Simulation summary

Crystal & Symmetry & Case & experiment & Functional & Remark & Result \\
\hline
SrCaMg$_{2}$O$_{8}$ & P$\bar{1}$ & - & - & SevenNet-0 (machine-learned potential) & - & modulus of rigidity (Hill average) 33.14 GPa; Hill-averaged Young's modulus 87.14 GPa; frequency of the highest optical mode at Γ in the computed cell 882.9 1/cm; alloy formation enthalpy from the P21/c parent compounds CaMgO$_{4}$ and SrMgO$_{4}$ -3.798 meV/atom; ν$_{VRH}$ 0.315; polycrystalline longitudinal sound velocity 5.870 km s⁻¹ \\
GeSiO$_{4}$ (1 1 0) surface & C222$_{1}$ & d$_{slab}$ = 5.0 Å & - & DFT-PBEsol & - & surface energy per unit area 0.6 J m-2 \\
Al$_{4}$As$_{3}$P & P$\bar{4}$3m & neutral P vacancy, relative to the pure elements, supercell of 32 atoms & - & DFT-PBEsol & doubtful & defect formation enthalpy ΔH$_{f}$ 4.3 eV \\
Ga$_{4}$Se$_{3}$S & Cm & two-dimensional structure, 4 monolayers & - & GLLB-SC & - & theoretical band-gap energy 2.3 eV \\
Zr$_{2}$SnPtS$_{8}$ & C2/m & two-dimensional structure, 2 monolayers & - & DFT (LDA) & doubtful & conduction-band effective mass 0.59 m_e \\
Ti3Ta2NbC6 & C2/m & (100) surface, 9.3 Å film & - & PET-OMat-S (machine-learned potential) & - & surface energy per unit area 3.3 J m-2 \\
In2GaP2As & Imm2 & (010) surface, 18.4 Å film & - & DFT (LDA) & - & E$_{vac}$ − E$_{VBM}$ 5.1 eV \\
Ni2GeSi & - & (100) film, about 9 Å thick, with Ti for the outermost Ge & - & DFT-PBE & - & E$_{vac}$ − E$_{F}$ 3.4 eV \\
Mg$_{10}$InAs & Amm2 & - & - & DFT-r2SCAN & doubtful: it includes the strain energy of another functional's geometry & ΔH$_{f}$ -0.1 eV per atom \\
InGaN$_{2}$ & R$\bar{3}$m & - & In0.5Ga0.5N (alloy, wurtzite, P63mc): band gap 1.75 eV (film, 295 K, optical absorption) & DFT-r2SCAN & - & theoretical lowest direct band-gap energy E$_{dir}$ 1.196 eV \\
AlBNP & P$\bar{6}$m2 & neutral B-on-Al antisite, cell size N$_{atoms}$ = 48 & - & PBE+D3(BJ) & - & mean outward relaxation of the nearest neighbours around the defect -0.286 Å; maximum atomic displacement in the host lattice 0.286 Å \\
LaYAl2O6 & Imm2 & neutral O vacancy (site 2 of 3), 60-atom cell, from the pure elements & - & DFT-PBE & - & defect formation enthalpy ΔH$_{f}$ 6.2 eV \\
Ru$_{3}$Pt & Imm2 & - & - & DFT (LDA) & - & N(E) within ~0.2 eV of E$_{F}$ 1.092 states/eV per atom; average Fermi velocity 3.850 10⁵ m/s \\
InSe & Pnnm & - & InSe (γ, R3m): band gap 1.26 eV (single crystal, 300 K, direct) & PBE0 & - & theoretical band-gap energy 1.4 eV \\
Ga5AlP6 & Cm & (010) surface, 17.3 Å film & - & DFT-PBEsol & - & E$_{vac}$ − E$_{VBM}$ 5.4 eV \\
LiAlS2 & P3m1 & (11-20) surface, 11.3 Å film & - & PBEsol+D3 & doubtful: it includes the strain energy of another functional's geometry & surface energy per unit area 0.6 J m-2 \\